First-principles data

fluorite-type AuIn2(110) surface, 9.5 Å film | PBE | calculated band-gap energy 0.0 eV; vs observed: bulk AuIn2 (Fm-3m): band gap 0 eV (a metal, no gap)
zinc-blende tin carbide(110) surface, 7.2 Å film, hydrogen-capped | PBE | calculated band-gap energy 2.0 eV
Y2Se3 (yttrium(III) selenide) (R-3m, #166), 2D sheet, 2 layers | PBE+D3(BJ) | calculated band-gap energy 1.8 eV
Pb2SSe(010) surface (C2/m, #12), 4.2 Å film | LDA | calculated band-gap energy 1.5 eV; vs observed: bulk PbS0.5Se0.5 (alloy, Fm-3m): band gap 0.33 eV (300 K)
titanium dioxide-II (Pbcn, #60) | HSE06 | calculated band-gap energy 4.1 eV; vs observed: TiO2 (Pbcn): band gap 3.18 eV (powder, nanostructure, valence-loss EELS and UV-VIS diffuse reflectance)
B33 ZrNi (Cmcm), (001) surface, 10.0 Å film | PBEsol | calculated band-gap energy 0.0 eV; vs observed: bulk ZrNi (CrB type, Cmcm): band gap 0 eV (a metal, no gap)
TaNbP2 (Pc), (010) surface, 18.7 Å film | PBEsol | calculated band-gap energy 0.0 eV
orthorhombic tin selenide (Pnma, #62), 2D sheet, 1 layer | LDA (remark: doubtful) | calculated band-gap energy 0.9 eV; vs observed: SnSe (alpha phase, Pnma): band gap 1.4 eV (few layers, film, 6 layers, 4.2 K, scanning tunneling spectroscopy)
AgHF2 (silver bifluoride) (R-3m, #166), (10-10) face, 5.6 Å film | PBE | calculated band-gap energy 1.1 eV
wurtzite AlP (P63mc) | HSE06@PBE | calculated band-gap energy 2.7 eV; vs observed: AlP (phase not stated): band gap 2.5 eV (indirect, at low temperature)
ScInGaN3 (Cm) | PBEsol | calculated band-gap energy 1.0 eV
MgCdTe2(11-20) surface (R3m, #160), 7.0 Å film | PBE | calculated band-gap energy 1.9 eV
SnP (tin monophosphide) (I4mm, #107), (110) face, 8.1 Å film | PBEsol | calculated band-gap energy 0.0 eV
PtPdGe2 (Pmc2_1, #26) | PBE | calculated band-gap energy 0.0 eV
K2Li8TaNbO10 (P1, #1) | HSE06 | calculated band-gap energy 5.7 eV
Au (gold) (Im-3m, #229), (111) face, 8.6 Å film | PBE | calculated band-gap energy 0.0 eV; vs observed: bulk Au (Fm-3m): band gap 0 eV (a metal, no gap)
As4S3Se3 (Cm, #8), 2D sheet, 1 layer | HSE06@PBE | calculated band-gap energy 1.4 eV; vs observed: bulk As4S3Se3 (amorphous): optical gap 2.0 eV
B1 rubidium fluoride | HSEsol | calculated band-gap energy 7.6 eV; vs observed: band gap 10.3 eV
AlGaMgS4 (R3m, #160) | vdW-DF-C09 | calculated band-gap energy 0.3 eV
HfTiO4 (Pc), (010) surface, 5.3 Å film | HSE06 (remark: doubtful: the cells may differ in a second way, such as a distortion that only some of them made, so their differences needn't come from the stated change) | calculated band-gap energy 5.4 eV; vs observed: HfTiO4 (orthorhombic, Pbcn): optical gap 3.42 eV (film, annealed, indirect allowed transition, XPS Hf:Ti 0.38:0.62, optical absorption)
HfSSe (Cm, #8), 2D sheet, 2 layers | PBE | calculated band-gap energy 0.9 eV
SnSi2Ge3(100) surface (Pmn2_1, #31), 6.1 Å film, hydrogen-capped | r2SCAN | calculated band-gap energy 1.7 eV
Sn3GeS4Se4, sheet | RPBE+D3 | calculated band-gap energy 0.6 eV
RhCo, (100) film, about 8 Å thick ({0001} on the underlying hexagonal axes), with Ni for the outermost Co | AM05 | calculated band-gap energy 0.0 eV